First-principles data

ZrNbN2 (space group Imma) by WC → average volume per atom 11.3 Å3/atom
Al3NiRu2 (space group #65), -0.75% biaxial strain in the (001) plane by DFT-PBE (remark: doubtful: the average over energy may be far from the value at the Fermi level itself, and can even change the other way) → density of electronic states g(E) within roughly 0.2 eV on either side of the Fermi level 0.243 states/eV per atom
tetragonal HfO2, +1.5% biaxial strain in the (001) plane by rev-vdW-DF2 → average volume per atom 11.1 Å3/atom; vs experiment: unstrained HfO2 (P21/c): volume 11.53 Å³/atom (diffraction)
GeBiSbTe4 (space group I-4m2) by SevenNet-0 (machine-learned potential) → average volume per atom 33.4 Å3/atom
ScYN2 (space group P3m1) by MACE-MPA-0 (machine-learned potential) (remark: doubtful) → lowest zone-center optical phonon frequency (negative if imaginary) 47.41 cm-1
PbZn5 (space group #155) by PET-OMAD-S (machine-learned potential) → C11 84.70 GPa, C12 80.16 GPa, C13 44.40 GPa, C33 68.58 GPa, C44 20.55 GPa
ZrPbO3 (space group #99) by DFT-r2SCAN (remark: doubtful) → theoretical density 7.857 g/cc, lattice parameter c 4.277 Å; vs experiment: ZrPbO3 (Pbam): density 8.3 g/cm³
C15 TiCo2 (space group Fd-3m) by DFT-PBEsol (remark: without LO-TO splitting) → maximum zone-center phonon frequency (no LO-TO splitting) 393 cm-1
TaScCa2O6 (space group #123) by DFT-PBE (remark: doubtful) → m_e* 0.44 m_e
orthorhombic perovskite TiBaO3 by GLLB-SC → calculated VBM–CBM gap 4.39 eV; vs experiment: TiBaO3 (tetragonal, P4mm): band gap 3.3 eV
tetragonal Ru2Sr3O7, -4.5% uniaxial strain along [110] by DFT-PBEsol (remark: doubtful) → largest single-site spin moment (m_max) 0.487 μB, ΔE vs. the undeformed cell 7.895 meV/atom
IrSe2 (space group #164) by rev-vdW-DF2 → formation energy from the elements -0.22 eV atom⁻¹